Calculated properties

GeSi3O8 [C2], -2.4% biaxial strain in the (001) plane | PET-OMAD-S (machine-learned potential) | mean atomic volume 14 Å3/atom
C15 SrIr2, (001) in-plane biaxial strain of +2% | DFT (PBEsol) | density of states within about 0.2 eV of the Fermi energy 1.071 states/eV per atom | energy difference ΔE with respect to the unstrained lattice 9.386 meV per atom | mean in-plane stress σ_∥ (positive = tensile) 4.110 GPa
Cs1 Cu1 S4 Y2 [#63] | DFT (PBE) (remark: doubtful: it includes the strain energy of another functional's geometry) | ΔH_f -1.7 eV/atom
Cd1 Hg1 S4 Zn2 [#156], at 2 gigapascals | DFT (PBE) | calculated lowest direct bandgap 0.738 eV
In4 S1 Se1 Te2 [#156] | PET-MAD-S 1.6+D3(BJ) (machine-learned potential) | lowest optical-branch frequency at the BZ center (negative for an imaginary mode) 19.01 cm⁻¹
Si1 Sn1 [#8], (001) in-plane biaxial strain of +0.75% | DFT-LDA | calculated VBM–CBM gap 0.0 eV
WMo2N3 [P-6m2], -1% biaxial strain in the (11-20) plane | DFT (PBEsol) | density of states within about 0.4 eV of the Fermi energy 0.440 states/eV per atom | energy difference ΔE with respect to the unstrained lattice 5.149 meV per atom | mean in-plane stress σ_∥ (positive = tensile) -8.342 GPa
O8 Si2 Sn1 Ti1 [#119] | SevenNet-l3i5 (machine-learned potential) | C44 61.82 GPa | VRH Poisson's ratio 0.333 | speed of sound (longitudinal, polycrystalline) 8.372 km s⁻¹ | polycrystalline transverse sound velocity 4.192 km s⁻¹ | Debye temperature Θ_D from the average sound velocity 640.2 K
α-PbO | DFT-LDA | mean atomic volume 19 Å3/atom [lab value: volume = 19.83 Å³/atom (295 K, diffraction)]
Al4 Cu3 [#12] | DFT (PBEsol) | mean atomic volume 14 Å3/atom
AlB7N8 [Cmm2], -1% uniaxial strain along [001] | PBE+D3(BJ) | reciprocal of the direction-averaged inverse hole effective mass 1.803 m0 | energy difference ΔE with respect to the unstrained lattice 2.100 meV per atom | tension-positive uniaxial stress -6.931 GPa
Ge2 Hf1 Si2 Ti3 [#6], (001) in-plane biaxial strain of -2.25% | DFT (r2SCAN) | density of states within about 0.2 eV of the Fermi energy 0.307 states/eV per atom | energy difference ΔE with respect to the unstrained lattice 14.33 meV per atom | mean in-plane stress σ_∥ (positive = tensile) -6.345 GPa
Br2 Cd1, free-standing 2D crystal | HSE06@PBE | calculated VBM–CBM gap 4.4 eV
K5NBr2 [P4/mmm], at 1 GPa | DFT (PBE) | unit-cell edge length a 4.730 Å | lattice constant c 11.53 Å | D_calc 2.378 g/cm^3 | average nearest-neighbor distance 3.091 Å | d_min(K–first shell) 2.851 Å | maximum first-shell bond length around potassium 3.811 Å
Mg6S3SeTe2 [P3m1] | PET-OMat-S (machine-learned potential) | bulk modulus B_0 44 GPa
Ge3 Ru4 Si1 [#146], (0001)-plane biaxial strain: +2%, cell clamped out of plane | PET-OMat-S+D3(BJ) (machine-learned potential) | energy difference ΔE with respect to the unstrained lattice 14.68 meV per atom | mean in-plane stress σ_∥ (positive = tensile) 8.107 GPa